Computed values

- Zn6PbS6Se in R3m: Hartree-Fock average volume per atom 24 Å³/atom
- K3Nb2BiO9 in P-3m1: optB88-vdW average volume per atom 14 Å³/atom
- TiVN in P4/mmm: PET-OMat-S (machine-learned potential) average volume per atom 12 Å³/atom
- Tl2SeI4 in I4/mmm: optB88-vdW average volume per atom 42 Å³/atom
- SbNS2Cl6 in Immm, at 0.5 GPa: rVV10 average volume per atom 25 Å³/atom; vs observed: SbNS2Cl6 (Immm) at ambient pressure: volume = 26.22 Å³/atom (diffraction)
- SnGe2C in R3m, -2% biaxial strain in the (0001) plane: r²SCAN average volume per atom 19 Å³/atom
- Li2ThSnSe4 in P2/m: r2SCAN+SOC average volume per atom 25 Å³/atom
- ordered MgS0.5Te0.5 in R3m, +4.5% biaxial strain in the (0001) plane: AM05 average volume per atom 30 Å³/atom
- ordered Cd0.5Zn0.5S in I-42d: PET-OMAD-S (machine-learned potential) average volume per atom 22 Å³/atom
- In4NPAs2 in P3m1: GFN1-xTB (tight binding) average volume per atom 25 Å³/atom
- Si in P-62m: r²SCAN average volume per atom 14 Å³/atom; vs observed: Si (Fd-3m): volume = 20.02 Å³/atom (diffraction)
- CsLi2Bi in Pmmn: GGA-PBEsol average volume per atom 32 Å³/atom
- CaLaZnCu in P3m1: optPBE-vdW average volume per atom 27 Å³/atom
- Lu2PdAg in P4/mmm: r²SCAN average volume per atom 21 Å³/atom
- kusachiite (Bi2CuO4): GGA-PBEsol (remark: not the ground state) average volume per atom 15 Å³/atom; vs observed: volume = 14.90 Å³/atom (diffraction)
- Cd4Zn2SeS3Te2 in C2, -3% biaxial strain in the (001) plane: Stillinger-Weber (force field) average volume per atom 25 Å³/atom